Within r²SCAN, Ba2Ge (barium germanide) (Pnma) is found to have a volume of 39 Å³ per atom. In the lab, it shows a volume of 38.42 Å³/atom (diffraction).
Within the study of adsorption in BEEF-vdW (on RPBE's structures), the (112) surface plane of Li2Pd3Cu3 intermetallic (Pmmm) is found to have a spread of the adsorption energy of H over BEEF-vdW's ensemble of 0.09 eV, a spread of the adsorption energy of CO over BEEF-vdW's ensemble of 0.19 eV and a spread of the adsorption energy of H less that of CO over BEEF-vdW's ensemble of 0.15 eV.
Within the study of a defect in DD-RSH-CAM (with r2SCAN+rVV10's lattice and size correction), a bromine monovacancy (V_Br) in cesium cadmium bromide (P63/mmc) is found to have a defect's acceptor level by DD-RSH-CAM, above the valence-band top of 3.97 eV, a defect's deepest level by DD-RSH-CAM, from the nearer band edge of 1.85 eV and an anion vacancy's donor level below the conduction-band bottom, by DD-RSH-CAM of 1.85 eV.
Bi2GeO5 (Cmc21) was studied in G₀W₀@r2SCAN, before the exciton, where its theoretical band gap by G0W0, before the exciton equals 4.30 eV.
TaFeIr2 intermetallic (P4/mmm) was studied in r²SCAN, where its bulk modulus equals 278 GPa.
Bi3InTe6 (bismuth indium telluride) (R3m) was studied in HSE06, where its theoretical least direct gap equals 0.86 eV and its theoretical band gap with spin-orbit coupling equals 0.05 eV.
Ag16In7GaAl8Se32 (I-4) was studied in HSEsol, where its theoretical band gap with spin-orbit coupling equals 1.50 eV, its density equals 5.46 g/cm³ and its energy above competing phases equals 1 meV/atom.
Zn3BeS4 (zinc beryllium sulfide) (I-42m) was studied in r2SCAN+rVV10, where its density equals 3.85 g/cm³, its energy above competing phases equals 10 meV/atom and its cohesive energy equals 3.67 eV/atom.